DFT results

Ta2NbCN2 (Pm), +3% equibiaxial strain in (100) by DFT-r2SCAN → theoretical E_gap 0.00 eV
CsGeBr3 (Pm-3m), on the lattice of CsSnBr3 by DFT-HSE06 → theoretical E_gap 1.83 eV
half-Heusler TaFeSb (F-43m), +1.5% uniaxial strain along [110] by DFT-PBE → theoretical E_gap 0.83 eV [lab value: unstrained TaFeSb (F-43m): band gap = 0.53 eV (room-temperature FTIR reflectance)]
ordered CsCl0.5Br0.5 (P4/mmm), -3% equibiaxial strain in (001) by GW (G0W0@PBEsol) → theoretical E_gap 7.10 eV
ordered Zr0.5Ti0.5Se2 (I-4m2), +4.5% equibiaxial strain in (001) by revPBE → theoretical E_gap 0.00 eV
α-Mg3Sb2, -2.25% equibiaxial strain in (0001) by DFT-PBEsol → theoretical E_gap 0.27 eV [lab value: unstrained Mg3Sb2 (P-3m1): band gap = 0.82 eV (0 K)]
chalcopyrite CdGeAs2 (I-42d) by PBE0@PBE (remark: doubtful: the gap is so narrow that the bands may be crossed or inverted) → theoretical E_gap 0.06 eV [lab value: band gap = 0.53 eV]
hydrophilite (CaCl2) by rSCAN → theoretical E_gap 6.05 eV [lab value: band gap = 10.5 eV (single crystal, XPS and quantum yield)]
PbHgS2 (P-4m2) by DFT-PBEsol → theoretical E_gap 0.44 eV
beta-SiC, +1% equibiaxial strain in (111) by DFT-HSE06 → theoretical E_gap 2.20 eV [lab value: unstrained SiC (β (cubic, diamond-type), F-43m): band gap = 2.2 eV]
ordered Sn0.2Si0.8C (P3m1), +1.5% equibiaxial strain in (11-20) by GW (G0W0@PBE) → theoretical E_gap 1.16 eV
ordered Ge0.125Si0.875 (P-4m2), -1% equibiaxial strain in (001) by DFT-PBE → theoretical E_gap 0.45 eV
P-AuBr, uniaxial strain ∥ [100]: -4.5%, transverse dimensions constant by PBE0@PBE → theoretical E_gap 3.01 eV
In7GaZrSe7 (P3m1) by r2SCAN+rVV10 → theoretical E_gap 0.00 eV
WTiS3Se (P3m1), at 6 gigapascals by rev-vdW-DF2 → theoretical E_gap 0.00 eV
Pb2SnSe3 (I4/mmm) by rSCAN → theoretical E_gap 0.15 eV [lab value: Pb2SnSe3 (alloy, Fm-3m): band gap = 0.1 eV (film, doped, 2 K, infrared Landau-level magneto-spectroscopy)]
Sn2AsI (Pmc21), uniaxial strain ∥ [001]: -2.4%, transverse dimensions constant by rev-vdW-DF2 → theoretical E_gap 0.00 eV
Al4PSbAs2 (I-4) by RPBE → theoretical E_gap 1.17 eV
Bi4PO4Cl (C2/m) by PBE+D3 → theoretical E_gap 0.26 eV
B1 ZrC by PBEsol+SOC → theoretical E_gap 0.00 eV
Fe3Pd (R-3m) by DFT (LDA) → theoretical E_gap 0.00 eV
Ga2AlAs3 (Imm2) by DFT-HSE06 → theoretical E_gap 1.85 eV
ordered Rb0.5Na0.5BiO2 (C2) by HSE06@PBE → theoretical E_gap 3.15 eV
LiNiVO4 (Cmcm), shear strain of +1.8% between the [010] and [100] directions by DFT-PBE → theoretical E_gap 0.95 eV
hcp La (P63/mmc), +2.4% uniaxial strain along [11-20] by BLYP → theoretical E_gap 0.00 eV [lab value: unstrained La (Fm-3m): band gap = 0 eV (a metal, no gap)]
FeCoPd (P3m1), +2% uniaxial strain along [0001] by DFT-PBEsol → theoretical E_gap 0.00 eV
CaPbZr2O6 (P4/mmm) by DFT-r2SCAN → theoretical E_gap 3.36 eV
cubic BaCl2 (Fm-3m) by GW (G0W0@LDA) → theoretical E_gap 7.83 eV
KCdSb (P4/nmm) by DFT-r2SCAN (remark: doubtful: the gap is so narrow that the bands may be crossed or inverted) → theoretical E_gap 0.05 eV
MnNiAl (P63/mmc), +2% uniaxial strain along [1-100] by revPBE → theoretical E_gap 0.00 eV
ordered Cd0.5Zn0.5S (R3m), in the CdZnSe2 lattice by DFT (LDA) → theoretical E_gap 0.89 eV
HfCoGa5 (P4/mmm), (001)-plane biaxial strain: +1%, cell clamped out of plane by optB88-vdW → theoretical E_gap 0.00 eV